Computed values

Crystal & Space group & Case & measured & Functional & Volume [Å³ per atom] \\
\hline
CdSiH$_{6}$ & R-3, No. 148 & - & - & r2SCAN meta-GGA & 9.5 \\
VMoPd$_{8}$ & P4/m, No. 83 & - & - & r2SCAN+rVV10 & 14.4 \\
Ga$_{6}$Al$_{2}$Se$_{5}$S$_{3}$ & P3m1, No. 156 & P = 2 GPa & - & rev-vdW-DF2 & 22.4 \\
Hf$_{4}$AlC$_{3}$ & P6$_{3}$/mmc, No. 194 & (11-20) in-plane biaxial strain of +1% & - & r2SCAN meta-GGA & 14.7 \\
cubic perovskite PbZrO$_{3}$ & - & - & PbZrO3 (Pbam): volume = 14.27 Å³/atom (100 K, diffraction) & AFQMC & 14.2 \\
Br & C2/m, No. 12 & P = 6 GPa & Br (Cmce) at ambient pressure: volume = 31.89 Å³/atom (5 K, diffraction) & DFT-LDA & 24.0 \\
MnGa2SbO8 & Cmmm & at 20 GPa & - & DFT (PBEsol) & 9.4 \\
Ti$_{3}$PtB$_{4}$ & Pmmm, No. 47 & - & - & DFT (PBEsol) & 10.1 \\
C40 WSi$_{2}$ & - & uniaxially strained by +2% along [0001] & unstrained WSi2 (I4/mmm): volume = 13.48 Å³/atom (diffraction) & PET-OMat-S (machine-learned potential) & 13.7 \\
Cr4Mo & R-3m & - & - & optPBE-vdW & 12.5 \\
Ta$_{3}$Mo$_{5}$ & Imm2, No. 44 & - & - & r2SCAN meta-GGA & 16.4 \\
BaCdAsF & P4/nmm, No. 129 & uniaxially strained by +1.5% along [001] & - & PBEsol+D3(BJ) & 21.7 \\
La2ScAlO6 & P-6m2 & - & - & MS2 & 17.5 \\
Ba$_{3}$SnO$_{4}$ & Amm2, No. 38 & - & - & HSE06 hybrid DFT & 20.1 \\
LaIrSbO$_{6}$ & P-31m, No. 162 & - & - & MACE-MPA-0 (machine-learned potential) & 14.4 \\
Ag$_{2}$PdSe$_{2}$ & Immm, No. 71 & - & - & PET-OMAD-S (machine-learned potential) & 18.7 \\
Be$_{2}$BO$_{3}$H & R-3c, No. 167 & (0001) in-plane biaxial strain of -3% & - & DFT (PBEsol) & 9.3 \\
wurtzite HgSe & - & - & HgSe (F-43m): volume = 28.15 Å³/atom (diffraction) & r2SCAN meta-GGA & 29.7 \\
Cu$_{4}$Zn$_{5}$ & I4/mmm, No. 139 & (001) in-plane biaxial strain of +1% & - & DFT (PBEsol) & 12.6 \\
Sc$_{4}$P$_{3}$S & Cmmm, No. 65 & (100) in-plane biaxial strain of +1.6% & - & vdW-DF-C09 & 18.4 \\
PtPdSe$_{3}$S & Cm, No. 8 & - & - & r2SCAN+D3(BJ) & 21.6 \\
CrCo$_{5}$ & Cmmm, No. 65 & - & - & MACE-MPA-0 (machine-learned potential) & 10.8 \\
Ti5ZnCd2 & I4/mmm & - & - & PET-OMAD-S (machine-learned potential) & 16.6 \\
CuWS$_{4}$ & P2/c, No. 13 & P = 4 GPa & - & WC & 16.1 \\
CuMg$_{5}$ & P4/mmm, No. 123 & - & - & SevenNet-0 (machine-learned potential) & 20.4 \\
VMn$_{2}$Ge & P4/mmm, No. 123 & (100) in-plane biaxial strain of +2.4% & - & DFT (PBEsol) & 11.9 \\
PuZn2 & Fd-3m & - & volume = 19.47 Å³/atom (diffraction) & DFT (PBEsol) & 17.8 \\
C$_{4}$Br$_{4}$S$_{3}$ & P-1, No. 2 & - & - & r2SCAN+D3(BJ)-ATM & 23.1 \\
Sr$_{3}$Au$_{2}$Zn$_{2}$As$_{4}$ & P-3m1, No. 164 & - & - & PET-MAD-S 1.6 (machine-learned potential) & 24.0 \\
Cs$_{2}$AlH$_{5}$ & P4/mmm, No. 123 & - & - & r2SCAN meta-GGA & 19.9 \\
Ni3O4 & Cmmm & +3% biaxial strain in the (001) plane & - & r2SCAN meta-GGA & 9.7 \\
tetradymite-type Bi2Te2Se & R-3m & +1.5% uniaxial strain along [11-20] & - & GFN1-xTB (tight binding) & 28.5 \\